DFT-PBE gives Mg1 Sn1 Te2 [No. 166] (at 3 GPa) a DOS near E_F (about ±0.2 eV) of 0.069 states/eV per atom.

DFT-PBE predicts that delafossite CuInO2 [R-3m] (-2% biaxial strain in the (0001) plane) has a cell volume per atom of 13.7 Å^3/atom. As measured, unstrained CuInO2 (R-3m) has a volume of 13.60 Å³/atom (diffraction).

DFT (LDA) predicts that ordered PtGe0.4Si0.6 [No. 12] (on the lattice of Co5Ge2Si3) has a calculated bandgap energy of 0.00 eV.

optB86b-vdW predicts that InBN2 [P-6m2] has a formation energy per atom of 1.08 eV atom⁻¹.

DFT-PBEsol gives Ga2 N7 Sc5 [No. 12] an electron effective mass m* of 0.31 m_e.

DFT (r2SCAN) gives wurtzite MgO a ΔE relative to the B1 phase of 114.1 meV/atom.

PBE+rVV10L gives ordered NiGe0.5Si0.5 [No. 4] a DOS near E_F (about ±0.2 eV) of 0.359 states/eV per atom.

DFT-PBEsol gives Si8 Ta1 W3 [No. 47] (+2% biaxial strain in the (001) plane) a cell volume per atom of 14.1 Å^3/atom.